DFT results

DFT (PBE) run on ordered Cd0.5Zn0.5S0.5Se0.5 (space group Pmm2, orthorhombic), under biaxial strain of -1% in the (010) plane (remark: without LO-TO splitting) finished: highest zone-center phonon = 259 cm⁻¹
DFT (PBE) run on zinc-blende gallium mononitride (space group F-43m, cubic), uniaxially strained by +2.4% along [001] (remark: without LO-TO splitting) finished: highest zone-center phonon = 511 cm⁻¹; vs experiment: unstrained GaN (F-43m): highest zone-centre phonon = 552 cm⁻¹